Calculated properties

BCl3 (space group P63/m), at 2 GPa | PBEsol+D3(BJ) | V/N 20.5 Å^3/atom [experiment: BCl3 (P63/m) at ambient pressure: volume 26.21 Å³/atom (diffraction)]
Pb7ZnTe8 (space group Pmmm) | DFT (PBEsol) | V/N 32.1 Å^3/atom
Rb2AgRhF6 (space group Fm-3m) | DFT (PBEsol) | V/N 16.0 Å^3/atom
NiCu4Sn (space group F-43m) | DFT (r2SCAN) | V/N 13.0 Å^3/atom